Calculated properties

[DFT (PBEsol)] rhombohedral InScO3 in R3m, #160: electron effective mass = 0.29 m_e
[DFT (r2SCAN)] monoclinic Pt2Pd3RuSi3 in Pm, #6: density of states within about 0.2 eV of the Fermi level = 0.386 states/eV per atom
[DFT (r2SCAN)] hexagonal Be2InN2Cl in P-6m2, #187 (remark: doubtful): hole mass (harmonic mean over directions) = 0.874 m_e
[GFN1-xTB (tight binding)] Ga3Al3NAs5 in Pmm2, -1.6% biaxial strain in the (001) plane: volume = 20.4 Å³/atom
[GW (G₀W₀@PBE)] trigonal YScInN3 in P3m1, #156: calculated band gap = 1.99 eV
[DFT (r2SCAN)] tetragonal CaMnSi in P4/nmm, #129 (remark: doubtful: it includes the strain energy of another functional's geometry): formation energy = -0.35 eV/atom
[DFT-LDA] Hg3S2Se in I-4m2, on the lattice of Cd3S2Se (remark: doubtful): shear modulus (Hill average) = 13.35 GPa, Young's modulus (Hill average) = 37.60 GPa, elastic constant C11 = 93.26 GPa, elastic constant C12 = 47.95 GPa, elastic constant C13 = 62.92 GPa, elastic constant C33 = 76.80 GPa
[DFT (PBE)] tetragonal In2GaAs3 in I-4m2, #119: formation energy = -0.27 eV/atom
[DFT (r2SCAN)] orthorhombic ordered W0.5Mo0.5N in Pmm2, #25: density of states within about 0.2 eV of the Fermi level = 0.526 states/eV per atom, mean Fermi velocity = 5.545 10⁵ m/s
[revPBE] orthorhombic ZrVTi2Si4 in Cmmm, #65: density of states within about 0.2 eV of the Fermi level = 0.610 states/eV per atom
[DFT (PBE)] trigonal Ge3ZrSn2O9 in P-3m1, #164: electron effective mass = 0.49 m_e
[hybrid DFT (HSE06)] orthorhombic Ta2NbPSe10 in Pmm2, #25: calculated band gap = 0.00 eV
[DFT (r2SCAN)] ScInN2 in P4/mmm, -0.5% uniaxial strain along [110] (remark: doubtful): hole mass (harmonic mean over directions) = 0.527 m_e
[DFT (PBEsol)] orthorhombic Nb4Zn3Ga6Si3 in Pmm2, #25: calculated band gap = 0.00 eV
[r²SCAN+D3(BJ)] tetragonal BaO in P4/nmm, #129, constrained to the PbO lattice: mean distance to the nearest neighbour = 2.384 Å, mean distance from the Ba site to its 4 nearest neighbours = 2.384 Å
[DFT (PBEsol)] tetragonal ordered Hf0.5Zr0.5N in P4/mmm, #123, P = 6 GPa (remark: without LO-TO splitting): highest zone-center phonon = 546 cm-1
[DFT (PBE)] ZrSi5C5Sn in P3m1: density of states within about 0.4 eV of the Fermi level = 0.201 states/eV per atom
[PET-OMAD-S (machine-learned potential)] tetragonal ordered Cd0.5Hg0.5Se in P-4m2, #115, -0.5% equibiaxial strain in (001): energy relative to the unstrained cell = 0.176 meV/atom, mean in-plane stress, positive in tension = -0.197 GPa
[SevenNet-l3i5 (machine-learned potential)] ScAl3O6 in R-3: volume = 10.1 Å³/atom
[r²SCAN+rVV10] MnBiSbTe4, two-dimensional structure, strained +2.4% along both in-plane axes: electron affinity = 4.34 eV
[PBE0@PBE] trigonal ordered GaSe0.25S0.75 in P3m1, #156, -1.6% equibiaxial strain in (0001): calculated band gap = 2.91 eV
[LAK] hexagonal HfN in P63/mmc, #194, P = 5 GPa (remark: doubtful): mean Fermi velocity = 5.245 10⁵ m/s
[revTPSS] trigonal W2MoCrN4 in P3m1, #156 (remark: doubtful): calculated band gap = 0.00 eV
[PET-OMat-S (machine-learned potential)] tetragonal BeCdSi2P4 in I-4, #82: bulk modulus = 82 GPa
[DFT (PBEsol)] tetragonal LaAgSb2 in P4/nmm, #129, -2.4% equibiaxial strain in (100): calculated band gap = 0.00 eV [measured: unstrained LaAgSb2 (P4/nmm): band gap = 0 eV (a metal, no gap)]
[GFN1-xTB (tight binding)] rhombohedral In3Ga4P7 in R3m, #160: volume = 23.8 Å³/atom
[revPBE+D3(BJ)] tetragonal GaPSe4 in I-4, #82, -3.6% equibiaxial strain in (001) (remark: doubtful: it relaxed to a cell whose proportions differ from the given one's by over 8%): hole mass (harmonic mean over directions) = 0.588 m_e, energy relative to the unstrained cell = 5.495 meV/atom, mean in-plane stress, positive in tension = -1.133 GPa
[DFT (PBE)] hexagonal AlCu in P63/mmc, #194: resistivity times mean free path, ρλ (in the basal plane) = 11.60 10⁻¹⁶ Ω m², resistivity times mean free path, ρλ (along c) = 11.53 10⁻¹⁶ Ω m²
[DFT-LDA] monoclinic ordered SnSSe0.75Te0.25 in Pm, #6: calculated band gap = 0.00 eV
[DFT (PBEsol)] orthorhombic Ag2S in Cmcm, #63 (remark: doubtful): static dielectric constant = 14.1 [measured: Ag2S (P21/c): static permittivity = 10 (300 K)]
[PBEsol+D3] tetragonal ordered Sn0.5Ge0.25Si0.25O2 in I-4, #82, +0.75% equibiaxial strain in (100): calculated band gap = 1.33 eV
[DFT (PBE)] orthorhombic Si2N2O in Cmc21, #36, ε_[100] = +1%, uniaxial (remark: without LO-TO splitting): highest zone-center phonon = 1026 cm-1